With TM, we obtain for BaCuSn2Ge (I4mm) a ΔEf of -0.47 eV per atom.
Calculations on mercury tungstate (C2/c) with r2SCAN (remark: doubtful: two programs disagree under PBEsol) yield a unit-cell edge length a of 11.38 angstrom. Experiment gives it a = 11.361, b = 6.013, c = 5.148 Å (neutron powder diffraction, on the paper's own axes).
Calculations on Al6PAs4Sb (P3m1) with HSE06 yield an electron effective mass of 0.38 m_e.
Calculations on VHfNbC3 (P-3m1) with r2SCAN yield an average volume per atom of 10.9 Å^3/atom.